Calculated properties

formula  symmetry  case  functional  V/N [Å³/atom]  lab value
tetragonal ordered W₀.₅Mo₀.₅  #141  -  EAM (force field)  15.8  -
hexagonal NbCoSi  #189  -  GGA-PBEsol  13.1  -
Ba3Sn2  P43212  -1% uniaxial strain along [001]  PET-MAD-S 1.6 (machine-learned potential)  39.5  -
trigonal InGaAlP₃  #156  initially P3m1, polymorph 2  GFN1-xTB (tight binding)  23.1  -
rhombohedral InBSb₂  #160  -  r²SCAN  26.3  -
RbNaHI  P4mm  -  GGA-PBE  35.1  -
trigonal ordered WSe₁.₇₅Te₀.₂₅  #156  -  PBE+D3(BJ)  20.4  -
tetragonal Pb₂HfNbO₆  #123  biaxial ε∥ = -1.5%, (001) plane  PET-MAD-S 1.6 (machine-learned potential)  13.4  -
LaYSc2O6  P-3m1  -1% biaxial strain in the (0001) plane  GGA-PBE  14.3  -
Mn2SSe  P-6m2  -  GGA-PBEsol  16.0  -
orthorhombic ordered Cd₀.₂Hg₀.₄Zn₀.₄Te  #44  -  PET-OMAD-S+D3(BJ) (machine-learned potential)  30.6  -
cubic CoSnF₆  #225  -  GGA-PBEsol  15.8  CoSnF6 (R-3): volume = 13.65 Å³/atom (diffraction)
hexagonal TiNbN₂  #187  +2% [0001] uniaxial strain  GGA-PBEsol  10.0  -
cubic SrZrO₃  -  -  GGA-PBEsol  14.3  SrZrO3 (Pnma): volume = 13.79 Å³/atom (diffraction)
monoclinic Ni₃Sn₄  #12  biaxial ε∥ = +0.5%, (001) plane  PET-OMAD-S (machine-learned potential)  17.5  unstrained Ni3Sn4 (C2/m): volume = 17.86 Å³/atom (diffraction)
zinc-blende CdSe  #216  biaxial ε∥ = +0.75%, (111) plane  PBE+D3(BJ)  28.9  unstrained CdSe (P63mc): volume = 28.05 Å³/atom (diffraction)
LaScAl2O6  I-42m  -  SevenNet-0 (machine-learned potential)  10.4  -
orthorhombic TaMo₂ReS₈  #25  biaxial ε∥ = -0.5%, (010) plane  rev-vdW-DF2  17.9  -
tetragonal SrInSi₂  #123  P = 0.5 GPa  GGA-PBE  22.6  -
monoclinic SrNb₂C₂  #10  biaxial ε∥ = +1%, (010) plane  SevenNet-l3i5 (machine-learned potential)  18.2  -
rhombohedral V₃Nb₃Si₂  #155  -  GGA-PBEsol  14.5  -
tetragonal Mn₂FeNi  #123  -  PBE+rVV10L  11.7  -
Ni6GaAl  P4/mmm  -3% biaxial strain in the (001) plane  PET-OMat-S (machine-learned potential)  11.0  -
Ti4Si3Ge  P2/m  at 5 GPa  MACE-MPA-0 (machine-learned potential)  14.3  -
orthorhombic TbNi₂Al₁₀  #63  -  GGA-PBE  15.9  -
GeSi5N8  Pm  -1.5% uniaxial strain along [010]  GFN1-xTB (tight binding)  11.5  -
alpha′-Ag₃In  -  -  GGA-PBE  19.0  volume = 17.79 Å³/atom (diffraction)
monoclinic CaGa₄O₇  #15  -2% [001] uniaxial strain  GFN1-xTB (tight binding)  13.1  unstrained CaGa4O7 (C2/c): volume = 13.36 Å³/atom (diffraction)
MoCrB8  C2/m  -0.8% uniaxial strain along [010]  GGA-PBEsol  7.8  -
trigonal Ga₅AlN₆  #156  -  r2SCAN+rVV10  11.1  -
monoclinic ordered Ge₀.₇₅Si₁.₂₅C  #6  biaxial ε∥ = -1.6%, (100) plane  PET-OMAD-S (machine-learned potential)  13.2  -
hexagonal Zn₂Bi  #194  -  PET-OMAD-S (machine-learned potential)  20.9  -